DFT (PBEsol) gives AgScSe$_2$ (#156) an elastic stiffness c13 of 57.36 GPa, an elastic stiffness c33 of 107.1 GPa, an elastic stiffness c44 of 11.39 GPa, a polycrystalline Poisson's ratio ν (Hill average) of 0.385, a longitudinal sound velocity v$_l$ (polycrystalline) of 4.019 km/s and a polycrystalline transverse sound velocity of 1.741 km/s. Experiment gives As2Se3 (phase not stated) a smallest direct gap of 2.2 eV (single crystal, optical absorption and photoconduction). r2SCANh gives As2Se3 (Pnma) a computed direct gap E$_g$,dir of 1.453 eV. hybrid DFT (HSE06) gives PdPtB (#10) (+2.25% biaxial (001) strain at constant perpendicular cell length) a DOS within ~0.2 eV of E$_F$ of 0.224 states/eV per atom, an E(ε) − E(0) of 17.12 meV/atom and a mean in-plane stress σ$_∥$ (positive = tensile) of 8.880 GPa. PBEsol+D3(BJ) gives Ag6BiPS6 (R3) a formation enthalpy of -0.2 eV per atom. mBEEF predicts that theta-Al$_2$O$_3$ (strained +1.12% in shear between [100] and [010]) has a direction-averaged hole mass m$_h$ (harmonic mean) of 4.428 m₀, an E(ε) − E(0) of 0.511 meV/atom and a shear stress τ of 1.533 GPa. hybrid DFT (HSE06) gives Cs$_2$HfBr$_5$I (#107) (under biaxial strain of +1% in the (110) plane) a computed band gap of 3.9 eV. Experimentally, C8H8OS2 (P-1) has a volume of 10.56 Å³/atom (123 K, diffraction). r2SCAN+D3(BJ) gives C$_8$H$_8$OS$_2$ (#2) a mean atomic volume of 10 Å³ per atom. Experiment gives Co (A1, Fm-3m) a band gap of 0 eV (metallic, no gap). GW (G₀W₀@PBEsol) predicts that Co (#225) (uudd state) has a computed band gap of 0.0 eV. vdW-DF2 gives Ir$_4$CuAuZn$_6$ (#12) (Immm ordered phase) (remark: doubtful: it includes the strain energy of another functional's geometry) a relative energy vs. C2/m ordering of -2.505 meV/atom. DFT (r2SCAN) gives SnGe$_4$C$_7$ (#156) a computed band gap of 0.0 eV. DFT (LDA) gives Pb$_3$F$_4$Br$_2$ (#164) a K$_0$ of 47 GPa. DFT (LDA) predicts that CdGeIn$_2$O$_5$ (#156) has a mean atomic volume of 13 Å³ per atom.